First-principles data

When hexagonal Al1 Ga1 In2 O6 in #187 is calculated with PBE, the a is 3.326 Å, the cell parameter along the c axis is 12.10 Å, the calculated density is 6.050 g/cc and the mean NN distance is 1.982 Å.
We ran PBE on A-type Pr2O3 in P-3m1 (-3% uniaxial strain along [1-100]) and found that its a is 3.766 Å, its cell parameter along the c axis is 6.067 Å, its calculated density is 7.178 g/cc, its mean NN distance is 2.341 Å, its shortest Pr–X distance (X in the first shell) is 2.296 Å and its maximum distance from Pr to its first-shell neighbors is 2.725 Å. Experiment gives unstrained Pr2O3 (P-3m1) a = 3.85, c = 6 Å (powder X-ray diffraction). Experiment gives unstrained Pr2O3 (hexagonal, P-3m1) a density of 7.07 g/cm³ (printed as relative density).
When NbPI in P-6m2 is calculated with PBE+D3(BJ), the a is 3.546 Å, the cell parameter along the c axis is 11.81 Å, the calculated density is 6.473 g/cc, the mean NN distance is 2.657 Å, the shortest Nb–X distance (X in the first shell) is 2.501 Å and the maximum distance from Nb to its first-shell neighbors is 2.813 Å.
When monoclinic Co2 Pt1 Si4 Ti1 in #6 is calculated with PBE, the a is 5.508 Å, the b lattice parameter is 3.226 Å, the cell parameter along the c axis is 6.140 Å, the calculated density is 7.200 g/cc, the mean NN distance is 2.348 Å and the conventional unit cell angle β is 90.50 °.
We ran PBE on rhombohedral Bi1 O3 Ru1 in #161 and found that its a is 5.794 Å, its cell parameter along the c axis is 12.73 Å, its calculated density is 9.639 g/cc, its mean NN distance is 2.128 Å, its shortest Ru–X distance (X in the first shell) is 2.065 Å and its maximum distance from Ru to its first-shell neighbors is 2.078 Å.
We ran PBEsol on In2Si2O7 in C2/m (-1% biaxial strain in the (001) plane) and found that its a is 6.567 Å, its b lattice parameter is 8.572 Å, its cell parameter along the c axis is 4.776 Å, its calculated density is 5.027 g/cc, its mean NN distance is 1.721 Å and its shortest In–X distance (X in the first shell) is 2.116 Å. Experiment gives In2Si2O7 (C2/m) a = 6.626, b = 8.604, c = 4.707 Å (single crystal, 300 K, single-crystal X-ray diffraction, on the paper's own axes). Experiment gives unstrained In2Si2O7 (C2/m) a density of 5112 kg/m³.
We ran PBEsol on tetragonal ordered Hf0.75Ti0.25O2 in #121 (at a pressure of 4 GPa) and found that its a is 4.973 Å, its cell parameter along the c axis is 10.24 Å, its calculated density is 9.328 g/cc, its mean NN distance is 1.968 Å, its shortest O–X distance (X in the first shell) is 1.850 Å and its maximum distance from O to its first-shell neighbors is 2.162 Å.
We ran LDA on rhombohedral C1 N1 Ti2 in #166 (biaxial ε∥ = +0.75%, (0001) plane) and found that its a is 3.003 Å, its cell parameter along the c axis is 14.57 Å, its calculated density is 5.332 g/cc, its mean NN distance is 2.115 Å, its shortest N–X distance (X in the first shell) is 2.119 Å and its maximum distance from N to its first-shell neighbors is 2.119 Å.
When B1 BaS is calculated with PBEsol, the a is 6.349 Å, the calculated density is 4.396 g/cc, the mean NN distance is 3.175 Å, the shortest S–X distance (X in the first shell) is 3.175 Å and the maximum distance from S to its first-shell neighbors is 3.175 Å. As measured, it has a = 6.39 Å (rock salt) and a density of 4200 kg/m³ (298 K).
We ran PBE+D3(BJ) on trigonal S2 Sc1 Ta1 Te2 in #156 and found that its a is 3.501 Å, its cell parameter along the c axis is 13.26 Å, its calculated density is 6.431 g/cc and its mean NN distance is 2.619 Å.
We ran PBE on tetragonal C1 Ge2 Mn2 Y1 in #123 (spin polarisation off) and found that its a is 3.933 Å, its cell parameter along the c axis is 5.406 Å, its calculated density is 7.069 g/cc and its mean NN distance is 2.252 Å.
When orthorhombic Ga1 La1 O3 in #74 (-1.5% strain applied along the [001] axis) is calculated with PBE, the a is 5.557 Å, the b lattice parameter is 7.920 Å, the cell parameter along the c axis is 5.514 Å, the calculated density is 7.024 g/cc, the mean NN distance is 2.073 Å and the shortest La–X distance (X in the first shell) is 2.367 Å. When unstrained Ga1 La1 O3 (perovskite, Pnma) is measured, the density is 7.208 g/cm³ (from unit-cell volume).